First-principles data

rhombohedral PbSnO$_3$ [R3c, no. 161], neutral Sn-on-Pb antisite defect, 30-atom supercell
functional: HSE06@PBE
calculated widest band gap in the vicinity of the Fermi level: 1.936 eV
calculated HOMO-LUMO gap: 1.936 eV
observed: undoped PbSnO3 (Fd-3m): band gap 2.8 eV (powder, UV-vis diffuse reflectance)

Ga4TeSeS2 [P3m1]
functional: rev-vdW-DF2
calculated widest band gap in the vicinity of the Fermi level: 0.314 eV
calculated HOMO-LUMO gap: 0.314 eV

tetragonal ordered Mg$_{0.25}$Zn$_{0.75}$O [I-42m, no. 121], neutral Mg-on-Zn antisite defect (site 1 of 2), 32-atom supercell
functional: HSE06@PBE
calculated widest band gap in the vicinity of the Fermi level: 3.250 eV
calculated HOMO-LUMO gap: 3.250 eV
observed: Mg0.25Zn0.75O (alloy, P63mc): band gap 3.83 eV (film, optical absorption)

rhombohedral CrGaO$_3$ [R3c, no. 161], Ge at the Ga position, 12.5% Ge-doped
functional: LDA
calculated widest band gap in the vicinity of the Fermi level: 1.256 eV
calculated HOMO-LUMO gap: 0.000 eV

trigonal ScInGaN$_3$ [P3m1, no. 156], neutral In-on-Ga antisite defect, 24-atom supercell
functional: r2SCAN
calculated widest band gap in the vicinity of the Fermi level: 1.236 eV
calculated HOMO-LUMO gap: 1.236 eV

monoclinic TiSiO$_4$ [C2, no. 5], P at the O position (site 4 of 5), sublattice concentration 1/24
functional: PBEsol0
calculated widest band gap in the vicinity of the Fermi level: 3.412 eV
calculated HOMO-LUMO gap: 3.412 eV
net spin magnetic moment per cell: 1 μ_B
maximum site-projected spin moment: 0.380 μ_B

monoclinic ordered Si$_{0.5}$Ge$_{0.5}$ [Pm, no. 6], P at the Si position (site 4 of 4), sublattice concentration 1/16
functional: PBE
calculated widest band gap in the vicinity of the Fermi level: 0.240 eV
calculated HOMO-LUMO gap: 0.000 eV
observed: Si0.5Ge0.5 (alloy, amorphous): optical gap 1.45 eV (film, hydrogenated a-Si,Ge:H, about 50 at.% Ge, glow discharge, Tauc plot)

monoclinic LiAg$_2$Br$_3$ [P2/m, no. 10], Mg at the Ag position (site 2 of 3), sublattice concentration 1/8
functional: LDA
calculated widest band gap in the vicinity of the Fermi level: 0.765 eV
calculated HOMO-LUMO gap: 0.000 eV

LaYAl2O6 [R32]
functional: HSEsol
calculated widest band gap in the vicinity of the Fermi level: 6.163 eV
calculated HOMO-LUMO gap: 6.163 eV

rhombohedral ScInAl$_2$O$_6$ [R3, no. 146], Y at the Sc position, sublattice concentration 1/4
functional: r2SCAN
calculated widest band gap in the vicinity of the Fermi level: 3.851 eV
calculated HOMO-LUMO gap: 3.851 eV

cubic CsAlO$_2$ [Fd-3m, no. 227], Ge at the Al position, sublattice concentration 1/8
functional: rSCAN
calculated widest band gap in the vicinity of the Fermi level: 4.288 eV
calculated HOMO-LUMO gap: 0.245 eV

Mg3ZnO4 [Pm-3m], neutral Zn-on-Mg antisite, 32-atom cell
functional: PBE
calculated widest band gap in the vicinity of the Fermi level: 2.317 eV
calculated HOMO-LUMO gap: 2.317 eV